Crystal & Space group & System & Method & Result & measured \\
\hline
trigonal barium disilicide & P-3m1 & - & DFT (r2SCAN) & heat of formation -0.40 eV per atom & BaSi2 (Pnma): formation enthalpy = -36.6 kcal/mol, or -0.529 eV/atom (298 K) \\
Sr7Pb3N2 & Cmmm & (100) surface & DFT (r2SCAN) & γ_surf 0.57 J/m² & - \\
NaNb3O6 & Immm & (100)-oriented surface & DFT (r2SCAN) & γ_surf 0.81 J/m² & - \\
Ca4PtO6 & R-3c & (12-32)-oriented surface & DFT (r2SCAN) & γ_surf 1.31 J/m² & - \\
Li2InAlTe4 & I-4 & - & HSE06+D3 & computed minimum direct band gap 2.88 eV; ρ_calc 4.71 g/cm³; decomposition energy ΔE_d (compound minus competing phases) -1 meV atom⁻¹ & - \\
Bi4SeS2 & R-3m & - & r2SCAN+D4 & average volume per atom 29.4 Å3/atom & - \\
MgC4N2H4Cl2 & Cmmm & - & DFT (r2SCAN) & TD-DFT reflectivity R at λ = 58.4 nm 7.69 %; TD-DFT reflectivity R at λ = 30.4 nm 0.49 %; absorption length at 58.4 nm (TDDFT) 10.5 nm; absorption length at 30.4 nm (TDDFT) 50.9 nm & - \\
Mg3WN4 & Pmn21 & - & hybrid DFT (HSE06) & computed minimum direct band gap 4.99 eV & - \\
LaPtAl3 & I4mm & - & DFT (r2SCAN) & net magnetization 0.00 μB per atom & - \\
V6AuGa & Pm-3 & - & DFT (r2SCAN) & B_0 148 GPa & - \\
A-site-ordered perovskite BaLaCo2O6 & - & - & DFT (r2SCAN) & maximum on-site magnetic moment 1.98 Bohr magnetons; μ_0M 0.48 T; unsigned degree of spin polarisation at E_F 43 %; lowest energy among non-FM spin configurations, referenced to FM 81 meV per magnetic atom & saturation moment per atom = 0.4 μB (5 K, SQUID magnetometry) \\
Sc11Rh4In9 & Cmmm & (120)-oriented surface & r2SCAN+rVV10 & γ_surf 1.55 J/m² & - \\